{"formula": "ZnCuPt", "sg": "Cmmm", "xc": "r2SCAN", "magnetic moment [μB/atom]": 0.00}
{"formula": "LaBiWO6", "sg": "Pc", "xc": "r2SCAN", "magnetic moment [μB/atom]": 0.00}
{"formula": "TlBa2NaPo4", "sg": "I-42m", "xc": "r2SCAN+rVV10", "calculated band gap [eV]": 0.62}
{"formula": "AlCoFeTi", "sg": "P4/nmm", "xc": "PBEsol", "magnetic moment [μB/atom]": 0.00}
{"formula": "BiPbThTb", "sg": "F-43m", "xc": "r2SCAN+rVV10", "remark": "4f moments left out", "largest atomic moment [μB]": 0.20, "magnetisation [T]": 0.07, "size of the spin polarisation at Fermi level [%]": 21, "lead of parallel spins over the best other order [meV per magnetic atom]": 11}
{"formula": "MgBr2", "sg": "Pnma", "xc": "LDA", "depth of absorption at 30.4 nm by TDDFT [nm]": 139.5, "depth of absorption at 58.4 nm by TDDFT [nm]": 15.4, "reflectance at 30.4 nm by TDDFT [%]": 0.30, "reflectance at 58.4 nm by TDDFT [%]": 6.8, "depth of absorption at 30.4 nm over that at 58.4 nm": 9.1}
{"formula": "Li2BeB", "sg": "P-3m1", "xc": "PBE", "magnetic moment [μB/atom]": 0.00}
{"formula": "BaAl2Te4", "sg": "I422", "xc": "r2SCAN+rVV10", "volume [Å³/atom]": 35.1, "measured": "BaAl2Te4 (P4/nbm): volume = 34.77 Å³/atom (diffraction)"}
{"formula": "La4Bi3Te", "sg": "Pm-3m", "xc": "r2SCAN", "logarithmic mean energy of the phonons that couple in r2SCAN [meV]": 11.2, "product of λ and the phonons' mean square energy in r2SCAN [meV²]": 27}
{"formula": "OsZrTe", "sg": "F-43m", "xc": "r2SCAN", "density [g/cm³]": 10.73, "energy above competing phases [meV/atom]": 196, "cohesive energy [eV/atom]": 5.91}
{"formula": "rhombohedral lead zirconate", "sg": "R3c", "xc": "r2SCAN", "formation energy [eV/atom]": -2.71}
{"formula": "TlNaO", "sg": "R3m", "xc": "r2SCAN+rVV10", "magnetic moment [μB/atom]": 0.00}
{"formula": "SbOCl (antimony oxychloride)", "sg": "P2_1/c", "xc": "r2SCAN with spin-orbit coupling", "spin splitting at the valence edge in r2SCAN [meV]": 0.000, "Rashba coefficient of the valence edge in r2SCAN [eV Å]": 0.00, "spin splitting at the conduction edge in r2SCAN [meV]": 0.000, "Rashba coefficient of the conduction edge in r2SCAN [eV Å]": 0.00, "valley splitting of the valence edge in r2SCAN [meV]": 0.000}
{"formula": "LiBF4", "sg": "I41/amd", "xc": "HSE06", "calculated band gap [eV]": 11.57}
{"formula": "MgCu3Al4Sn", "sg": "I-4m2", "xc": "r2SCAN", "magnetic moment [μB/atom]": 0.00}
{"formula": "Tl2SeO3 (thallium selenite)", "sg": "P-3", "xc": "r2SCAN+rVV10", "lowest optical vibration at Γ [cm⁻¹]": -46, "highest vibration at Γ, with the longitudinal shift [cm⁻¹]": 784}
{"formula": "SnMgLu", "sg": "I4/mmm", "xc": "r2SCAN+rVV10", "share of sunlight that a flat surface absorbs [%]": 49, "plasmonic quality −ε1/ε2 at 633 nm": 0.00, "reflectance at 633 nm [%]": 44, "transmittance of daylight through a film 10 nm thick [%]": 25, "contrast of the reflectance between polarisations at 633 nm [points]": 11, "mean ε2 of the transitions between bands from 800 to 2500 nm": 24.0}
{"formula": "ZrLu2O2I4", "sg": "P3m1", "xc": "r2SCAN", "electrons' least distance to the next band, among the states near their edge [eV]": 0.96, "holes' least distance to the next band, among the states near their edge [eV]": 3.00, "mean hole mass within the layers in r2SCAN [mₑ]": 0.42}
{"formula": "AlCu", "sg": "P2_13", "xc": "r2SCAN", "formation energy [eV/atom]": -0.17, "measured": "AlCu (η2, C2/m): formation enthalpy = -39.9 kJ/mol"}
{"formula": "Al3Ti2Li", "sg": "Cmmm", "xc": "PBEsol", "density [g/cm³]": 3.28, "states at Fermi level [per eV per atom]": 0.50}
{"formula": "Na3Ac3Se2S4", "sg": "P-3m1", "xc": "r2SCAN", "static dielectric constant": 13.4}
{"formula": "InAlTe3", "sg": "Cc", "xc": "HSE06", "calculated band gap [eV]": 1.63}
{"formula": "GaZn4Pd2Ni", "sg": "I4/mcm", "xc": "a learned potential, at 300 K with vibrations, on a structure that the potential relaxed and DFT didn't", "volume at 300 K with vibrations by a learned potential [Å³ per atom]": 14.26}
{"formula": "Y3GeC", "sg": "Pm-3m", "xc": "r2SCAN", "share of sunlight that a flat surface absorbs [%]": 55, "plasmonic quality −ε1/ε2 at 633 nm": 0.00, "reflectance at 633 nm [%]": 44, "contrast of the reflectance between polarisations at 633 nm [points]": 0, "ratio of the second-greatest to the greatest of the three principal plasma energies": 1}